Computed values

IrRu(10-11) slab in P-3m1, trigonal, 9.1 Å thick film; PET-MAD-S 1.6 (machine-learned potential); surface energy γ: 3.38 J/m2
Si3C2Ge in P3m1, trigonal; DFT (LDA) (remark: doubtful: it includes the strain energy of another functional's geometry); E_f: 0.43 eV/atom
RuIrO4 in P-421m, Bi substituting for Ru, 1 in 4; TPSS; average DOS within approximately ±0.4 eV of the Fermi level: 0.519 states/eV per atom
SrAg4Au in P-6m2; PET-OMAD-S (machine-learned potential); K0: 79 GPa
CoAs2(010) slab in P21/c, monoclinic, 5.8 Å thick film; DFT-PBE; EA: 4.56 eV
InGaN2 in P3m1, trigonal; WC; volume: 13.7 A^3/atom
HgZn5S4Se2 in Cm; DFT-PBE; volume: 22.3 A^3/atom
anhydrite-type NaO4Cl; HSE06@PBE; calculated lowest direct band-gap energy E_dir: 8.132 eV
NiRuSi4(101) slab in P4/mmm, tetragonal, 12.7 Å thick film; DFT-PBEsol; average DOS within approximately ±0.2 eV of the Fermi level: 0.315 states/eV per atom
ScMg2 in P63/mmc, hexagonal, neutral vacancy on the Sc sublattice, in the magnesium-rich limit, using a cell of 24 atoms; MACE-MPA-0 (machine-learned potential); E_form: 1.58 eV
TiZrO4(001) slab in P21, monoclinic, 15.2 Å thick film; vdW-DF-cx (remark: doubtful: it includes the strain energy of another functional's geometry); surface energy γ: 2.62 J/m2
TiSnPb2O6 in P4mm, tetragonal, Y atom occupying a Sn lattice site, 1/4 substitution; LDA+U; calculated widest band gap in the vicinity of the Fermi level: 2.308 eV; calculated E_gap (HOMO-LUMO): 0.000 eV
Cd4Se2STe in Pm; DFT (LDA) (remark: doubtful: the gap is so narrow that the bands may be inverted); electron effective mass m*: 0.04 m_0
alpha-GeSe in Pnma, sheet, 1 layer; HSE06@PBE; ionization potential: 4.75 eV; vs expt.: GeSe (orthorhombic (GeS-type, Pnma)): ionisation energy = 5.47 eV (photoemission)
ScFeCl6 in R3, sheet, 2 layers; LAK; total magnetic moment per atom: 0.62 Bohr magnetons per atom
Ni2Fe(110) slab in I4/mmm, tetragonal, 8.9 Å thick film; DFT (LDA) (remark: doubtful); spin polarisation in the vicinity of the Fermi level: -70.08 %
GeSi2N4(001) slab in P21/m, monoclinic, 13.6 Å thick film; PBEsol+D3(BJ); calculated lowest direct band-gap energy E_dir: 3.232 eV
In3NPAs(11-20) slab in P3m1, trigonal, 7.9 Å thick film; DFT (LDA); EA: 4.72 eV
SnPb3(0001) slab in P63/mmc, hexagonal, 11.3 Å thick film; DFT-PBE (remark: doubtful: it includes the strain energy of another functional's geometry); surface energy γ: 0.22 J/m2
WSiC2(11-20) slab in R3m, rhombohedral, 4.6 Å thick film; PET-OMat-S (machine-learned potential); surface energy γ: 1.96 J/m2
HfZr2Ti3N6 in Cm, S substituting for N (next to 1 Hf, 3 Ti and 2 Zr), 4.17% S; r²SCAN+D3(BJ)-ATM; average DOS within approximately ±0.4 eV of the Fermi level: 0.381 states/eV per atom
TaWSi4 in Cmmm, (010) surface, 15.9 Å film; PW91; calculated band gap: 0.00 eV
MoPO5 in P4/n, tetragonal, neutral vacancy on the O sublattice (1-fold site), calculated in a cell of 28 atoms; DFT (r2SCAN); total spin moment per cell: 6.001 μ_B; largest on-site spin moment: 2.222 μ_B
α-GeTe; DFT (LDA); calculated lowest direct band-gap energy E_dir: 0.451 eV
Al2AsSb(11-20) slab in P3m1, trigonal, 8.4 Å thick film; PBE+D3; EA: 3.85 eV
GaInO3 in Cm, monoclinic; MACE-MPA-0 (machine-learned potential); volume: 12.7 A^3/atom; vs expt.: GaInO3 (P63/mmc): volume = 11.42 Å³/atom (diffraction)
3R-MoS2 in R3m, rhombohedral, sheet, 1L nanosheet; HSE06@PBE; ionization potential: 6.13 eV; vs expt.: MoS2 (2H monolayer, P63/mmc): ionisation energy = 6.02 eV (monolayer, UPS)
ZnPdMg2(110) slab in P4/mmm, tetragonal, 6.8 Å thick film; DFT-PBEsol; surface energy γ: 1.06 J/m2
rutile HfO2 in P42/mnm, (001) surface, 4.8 Å film; DFT-PBEsol; calculated lowest direct band-gap energy E_dir: 2.546 eV; vs expt.: bulk HfO2 (phase not stated): smallest direct gap = 5.9 eV
Al5Co2 in C2/m, monoclinic; DFT-PBEsol; average DOS within approximately ±0.4 eV of the Fermi level: 0.415 states/eV per atom
1T-SnSSe; PBE+D3(BJ); electron effective mass m*: 0.32 m_0
GaAlCl6 in C2, monoclinic, sheet, layer count 2; PBE0@PBE; EA: 3.22 eV